Simulation summary

1. Na2CO3 (C2/m), +1.5% biaxial strain in the (001) plane: PBEsol volume 11.6 Å³ per atom [measured: unstrained Na2CO3 (C2/m): volume = 11.52 Å³/atom (diffraction)]
2. CdHgZn2S4 (cadmium mercury zinc sulfide) (P1, #1), ordered P1 structure with 58% unlike-atom pairs: PET-OMat-S (machine-learned potential) volume 23.2 Å³ per atom
3. Mo2S2SeTe (P3m1, #156), (0001) biaxial strain, ε = -2.4%: PBE+D3(BJ) volume 18.6 Å³ per atom
4. tetragonal BaC2 (I4/mmm): rSCAN volume 23.0 Å³ per atom
5. KRbAl2Ge2O8 (P3, #143), (0001) biaxial strain, ε = +1%: r²SCAN volume 16.1 Å³ per atom
6. KLaTi2O6 (Amm2), +0.5% biaxial strain in the (001) plane: RPBE volume 12.9 Å³ per atom
7. rutile NbO2: SevenNet-l3i5 (machine-learned potential) volume 12.2 Å³ per atom [measured: NbO2 (I41/a): volume = 11.69 Å³/atom (diffraction)]
8. MgLaLuO4 (I4mm), at 12 GPa: PBEsol volume 11.6 Å³ per atom
9. TiNiGeSi (Pmn21, #31): PET-OMat-S (machine-learned potential) volume 13.9 Å³ per atom
10. ordered ZnS0.5Te0.5 (R3m, #160), (0001) biaxial strain, ε = -1.6%: PBE+D3 volume 23.5 Å³ per atom
11. V9Ga2Sn intermetallic (Pmmm, #47): PBE volume 14.3 Å³ per atom
12. Zr2HfO6 (P-3m1): PBE volume 11.1 Å³ per atom
13. RbKAl2F8 (Cmmm): SevenNet-0 (machine-learned potential) volume 14.1 Å³ per atom
14. As2Sb2SeTe5 (Pm, #6): PBE volume 31.1 Å³ per atom
15. zinc-blende GaBi (F-43m, #216), external pressure of 2 GPa: rSCAN (remark: doubtful: the cell may not be fully relaxed) volume 31.0 Å³ per atom
16. ordered Sn0.125Ge0.25Si0.625 (P3m1, #156), external pressure of 6 GPa: GFN1-xTB (tight binding) volume 22.0 Å³ per atom
17. WC (tungsten carbide) (P63mc, #186): PET-OMat-S (machine-learned potential) volume 12.8 Å³ per atom [measured: WC (P-6m2): volume = 10.38 Å³/atom (diffraction)]
18. AlPO4 (I-4): SevenNet-l3i5+D3(BJ) (machine-learned potential) volume 15.2 Å³ per atom [measured: volume = 12.94 Å³/atom (diffraction)]
19. Ge3TiO8 (C2/m, #12): PBEsol volume 9.7 Å³ per atom
20. Zr2NbN3 (zirconium niobium nitride) (P-3m1, #164), (0001) biaxial strain, ε = +1%: PET-MAD-S 1.6 (machine-learned potential) volume 11.8 Å³ per atom
21. ZrTiN2 (C2/m), C2/m order: r²SCAN volume 10.9 Å³ per atom
22. ordered In1.5Ga0.5S3 (R3, #146), (0001) biaxial strain, ε = +1.5%: r²SCAN volume 21.6 Å³ per atom
23. ordered Cd0.5Zn0.5Se (I-42d, #122): MACE-MPA-0 (machine-learned potential) volume 26.8 Å³ per atom
24. TiWC2 (titanium tungsten carbide) (P4/mmm, #123): revPBE volume 10.4 Å³ per atom